DFT results

PBE run on Hf3Ni2Si3 in Cmcm, -1% biaxial strain in the (001) plane finished: atomic volume = 15.1 Å3/atom; vs experimental value: unstrained Hf3Ni2Si3 (Cmcm): volume 15.35 Å³/atom (diffraction)
MACE-MPA-0 (machine-learned potential) run on tetragonal Sr2TiNbO6 in P4/mmm, at 8 GPa finished: atomic volume = 12.5 Å3/atom
r2SCAN run on orthorhombic B3N2P in Imm2, +1.6% uniaxial strain along [100] finished: atomic volume = 7.8 Å3/atom
PBE run on orthorhombic Na2Au2TeSe in Amm2 finished: atomic volume = 26.2 Å3/atom
PBEsol run on tetragonal NaZn4As3 in P4/mmm finished: atomic volume = 20.2 Å3/atom; vs experimental value: NaZn4As3 (R-3m): volume 20.61 Å³/atom (200 K, diffraction)
PBE+D3(BJ) run on trigonal WMo2S6 in P3m1, +1% uniaxial strain along [11-20] finished: atomic volume = 17.3 Å3/atom
SCAN run on CuAu-type NaBi finished: atomic volume = 27.7 Å3/atom
PBEsol run on LaBiAl2O6 in R32 finished: atomic volume = 10.8 Å3/atom
rev-vdW-DF2 run on hexagonal FeTaS2Te2 in P-6m2 finished: atomic volume = 20.9 Å3/atom
r2SCAN run on rhombohedral CdHgSe2 in R3m finished: atomic volume = 29.3 Å3/atom
PBEsol run on rhombohedral Ti4C3 in R3m finished: atomic volume = 11.3 Å3/atom
PBE run on Si4Ge3C in P-43m finished: atomic volume = 18.6 Å3/atom
r2SCAN+rVV10 run on tetragonal LaInBi in I41md finished: atomic volume = 32.3 Å3/atom
PBE+U run on MgCoF5 in C2/c finished: atomic volume = 12.4 Å3/atom
PBEsol run on rhombohedral In3AlAs4 in R3m, -1.6% biaxial strain in the (0001) plane finished: atomic volume = 26.2 Å3/atom
MACE-MPA-0+D3(BJ) (machine-learned potential) run on Al2PAs in Cm finished: atomic volume = 21.4 Å3/atom